{"formula": "NaBaSF", "sg": "P4/nmm", "case": "+1.2% uniaxial strain parallel to [001]", "xc": "GGA-PBEsol", "calculated electronic band gap [eV]": 3.2}
{"formula": "Ti2ZnGa3", "sg": "R-3m", "case": "same cell size and shape as Zr2ZnGa3", "xc": "HSE", "calculated electronic band gap [eV]": 0.0}
{"formula": "β-silicon nitride", "case": "+1.12% [0001]/[11-20] shear strain", "xc": "HSE", "remark": "without LO-TO splitting", "highest phonon wavenumber at q = 0 (without LO–TO splitting) [cm⁻¹]": 1078, "measured": "unstrained Si3N4 (P63/m): highest zone-centre phonon = 1047 cm⁻¹ (Raman)"}
{"formula": "Hg4SSeTe2", "sg": "P-42m", "xc": "SCAN0", "remark": "doubtful: the run may have ended in a false, metastable or unconverged electronic or spin state", "calculated electronic band gap [eV]": 0.5}